| crystal | space group | case | measured | method | remark | result |
|---|---|---|---|---|---|---|
| SrHfSb₂Se₂ | P4mm | - | - | WC | - | atomic volume 25.1 Å³ per atom |
| Cd₂HgTe₃ | I4̄m2 | ε_biax = -1.6% in the (001) plane | - | GGA-PBEsol | - | atomic volume 34.0 Å³ per atom |
| VS₂ | P3̄m1 | - | - | DFT-LDA | - | electronic DOS in a window of about ±0.2 eV centered on the Fermi energy 0.655 states/eV per atom; mean Fermi speed 3.585 10⁵ m/s |
| KLaZr2O6 | Amm2 | - | - | DFT-LDA | doubtful: it includes the strain energy of another functional's geometry | E_f -3.51 eV/atom |
| HfTaSi₂ | P4/mmm | - | - | rSCAN | doubtful: it includes the strain energy of another functional's geometry | E_f -0.33 eV/atom |
| EuBi3 | P4/mmm | +1.5% biaxial strain in the (001) plane | - | GGA-PBEsol | - | total magnetic moment per atom 0.00 Bohr magnetons per atom |
| Nb3CP2 | P-3m1 | - | - | GGA-PBEsol | - | electronic DOS in a window of about ±0.2 eV centered on the Fermi energy 0.522 states/eV per atom |
| VTaCN | P3m1 | - | - | GGA-PBEsol | - | E_f -0.76 eV/atom |
| HfVS₄ | C2/m | ferromagnetic configuration | - | PBE+D3(BJ) | - | total magnetic moment per atom 0.17 Bohr magnetons per atom |
| CuInSe₂ | P3m1 | ε_biax = +1% in the (0001) plane | - | PET-MAD-S 1.6 (machine-learned potential) | - | elastic strain energy 1.792 meV per atom; average in-plane normal stress (+ tensile, − compressive) 1.147 GPa |
| YNbO₄ | P2₁ | - | YNbO4 (C2/c): volume 12.22 Å³/atom (diffraction) | PET-OMat-S (machine-learned potential) | - | atomic volume 12.4 Å³ per atom |
| W₂SSe₃ | - | atomically thin sheet, uniaxially strained in-plane by +2%, normal to a shortest lattice vector | - | GGA-PBE | doubtful | IP 5.10 eV |
| Tl₂InScF₆ | Fm3̄m | - | - | GGA-PBEsol | - | atomic volume 18.5 Å³ per atom |
| Mn4H5 | P-42m | - | - | PET-OMat-S (machine-learned potential) | - | C11 78.51 GPa; C12 86.86 GPa; C13 107.8 GPa; C33 198.6 GPa; C44 -8.07 GPa |
| Pb₄Te₃Se | Pm3̄m | in the unit cell of Ba₄Te₃Se | - | HSE | - | calculated minimum direct band gap 0.748 eV |
| LiMnF₃ | Pccn | - | - | PBE+U | - | max. atomic spin moment m_s 4.583 μB |
| NaLuBiI | P4/mmm | - | - | GGA-PBE | - | atomic volume 31.4 Å³ per atom |
| Tl3Al | P-6m2 | at 0.5 GPa | - | GGA-PBE | - | atomic volume 27.6 Å³ per atom |
| B1 NdS | - | - | volume 22.92 Å³/atom (diffraction) | PET-OMat-S (machine-learned potential) | - | atomic volume 23.8 Å³ per atom |
| PbSc₂B₂S₇ | R32 | - | - | r²SCAN | doubtful | electron effective mass 2.40 mₑ |
| Hf₃TiO₈ | P4̄2m | in the unit cell of Hf₃ZrO₈ | - | revPBE | doubtful | hole eff. mass (directional harmonic avg.) 2.672 mₑ |
| HfZrN₂ | P6̄m2 | ε_biax = +0.8% in the (0001) plane | - | DFT-LDA | doubtful | mean Fermi speed 4.620 10⁵ m/s |
| Ge3Si3N8 | Pm | at 4 GPa | - | PBE0 | - | calculated band gap 5.77 eV |
| CdSnSeTe | Pmm2 | - | - | PET-OMat-S (machine-learned potential) | - | lowest zone-centre optic mode frequency (negative when imaginary) 40.55 cm^-1 |